First-principles data

compound & space group & case & functional & remark & result & experiment \\
\hline
GeSiO4 & C2 & -1% biaxial strain in the (001) plane & rigid-ion Morse (force field) & - & strain-induced change in total energy 1.234 meV/atom; mean in-plane normal stress in the tension-positive convention -1.070 GPa & - \\
zinc-blende silicon carbide & - & -2% (001) biaxial strain & MACE-MPA-0+D3(BJ) (machine-learned potential) & - & lowest zone-centre optic mode frequency (negative when imaginary) 777.3 cm^-1 & - \\
FeCoNi2B2 & Fmm2 & under +1.5% shear between [100] and [010] & PBE & - & magnetization M 0.53 μ_B/atom & - \\
GeSi2O6 & C222 & +1.5% uniaxial deformation along [010] & PBE & - & atomic volume 15.2 A^3/atom & - \\
Ge3Si3N8 & R3 & -0.75% uniaxial deformation along [0001] & HSE06@PBE & - & calculated bandgap energy 4.62 eV & - \\
BiVO3 & P4mm & constrained to the BiNiO3 lattice & PBE & - & avg. NN distance rNN 1.974 Å; average nearest-neighbor distance at the 5-coordinate V site 1.916 Å & - \\
rhombohedral bismuth & - & - & PBEsol & doubtful: the k-mesh, or the interpolation on it, may be too coarse & electronic DOS in a window of about ±0.4 eV centered on the Fermi energy 0.214 states/eV per atom & - \\
Mg3ZnS4 & C2/m & - & PBEsol & - & calculated bandgap energy 1.66 eV & - \\
CdCl2-type nickel(II) chloride & - & -1% (0001) biaxial strain & PET-OMat-S+D3(BJ) (machine-learned potential) & - & strain-induced change in total energy 1.391 meV/atom; mean in-plane normal stress in the tension-positive convention -1.175 GPa & - \\
rhombohedral aluminium carbide & R-3m & +1.5% (0001) biaxial strain & PBEsol & doubtful & conduction-band effective mass 0.34 mₑ & - \\
scandium & Fm-3m & - & PBE & - & atomic volume 24.7 A^3/atom & volume 23.41 Å³/atom (diffraction) \\
Hg2STe & R-3m & 3 GPa & AM05 & - & electronic DOS in a window of about ±0.2 eV centered on the Fermi energy 0.431 states/eV per atom; avg. Fermi velocity vF 6.152 10⁵ m/s; relative enthalpy ΔH vs. the P4/nmm polymorph -16.71 meV/atom & - \\
IrMoO5 & Amm2 & +0.8% (001) biaxial strain & PBEsol & - & atomic volume 13.1 A^3/atom & - \\
Cu2AlGaO4 & P-31m & - & vdW-DF-C09 & doubtful: it includes the strain energy of another functional's geometry & relative energy vs. P-3m1 ordering -3.373 meV/atom & - \\
V2HfCN2 & P3m1 & - & PBE & - & E_f -0.98 eV per atom & - \\
LaLuO2S & P3m1 & biaxially strained by +1.5% in the (0001) plane, cell otherwise fixed & SevenNet-l3i5 (machine-learned potential) & - & lowest zone-centre optic mode frequency (negative when imaginary) 40.63 cm^-1 & - \\
Mg2Zn3O5 & I-4m2 & at 3 GPa & LDA & - & atomic volume 11.4 A^3/atom & - \\
Hf3Zr2O10 & I4/mmm & - & r2SCAN & - & lattice constant a 3.575 Å; c 25.29 Å; mass per unit volume 9.019 g/cc; avg. NN distance rNN 2.186 Å & - \\
Sr2BiNbO6 & P4/mmm & 20 GPa & AM05 & - & electronic DOS in a window of about ±0.2 eV centered on the Fermi energy 0.186 states/eV per atom & - \\
spinel MgTi2O4 & - & -1% (001) biaxial strain & r2SCAN & - & calculated bandgap energy 0.00 eV & - \\
TaZn2 & P63/mmc & -1% (0001) biaxial strain & PBE & - & calculated bandgap energy 0.00 eV & - \\
Fe2Pt3Co3 & P4mm & - & PBEsol & - & atomic volume 12.5 A^3/atom & - \\
zinc-blende ZnS & F-43m & - & PBEsol & - & atomic volume 19.2 A^3/atom & volume 20.51 Å³/atom (diffraction) \\
2H-aluminum nitride & - & - & PBE & - & lowest zone-centre optic mode frequency (negative when imaginary) 235.1 cm^-1 & - \\
In3AlP3As & P3m1 & -0.75% uniaxial strain along [0001] & GLLB-SC & - & hole effective mass (harmonic mean over directions) 0.228 mₑ & - \\
KNaAl2Te4 & I422 & - & PBEsol & - & atomic volume 29.6 A^3/atom & - \\
Heusler MnNi2Ge & Fm-3m & at 2.5 GPa & PBE & - & magnetization M 0.97 μ_B/atom & - \\
HfZr3O8 & Amm2 & +1% biaxial strain in the (010) plane, other dimensions held & r2SCAN & doubtful & hole effective mass (harmonic mean over directions) 1.539 mₑ & - \\
In5GaSb6 & C2/m & under +3.6% shear between [010] and [001] & r2SCAN & - & electronic DOS in a window of about ±0.4 eV centered on the Fermi energy 0.509 states/eV per atom; strain-induced change in total energy 1.472 meV/atom; shear stress component 0.427 GPa & - \\
RuSi2 & Fm-3m & constrained to the CoSi2 lattice & MACE-MPA-0 (machine-learned potential) & - & second-order elastic constant C11 195.6 GPa; second-order elastic constant C12 285.9 GPa; second-order elastic constant C44 -5.91 GPa & - \\
TaVCo4 & F-43m & -2.4% uniaxial deformation along [001] & PBEsol & - & mass per unit volume 11.25 g/cc; avg. NN distance rNN 2.406 Å; shortest center-to-vertex distance in the V coordination polyhedron 2.651 Å; longest V bond length in the first coordination shell 2.820 Å; average lateral strain 0.803 % & - \\
HfPtS2Te2 & - & freestanding sheet & PBE & - & WF 4.56 eV & - \\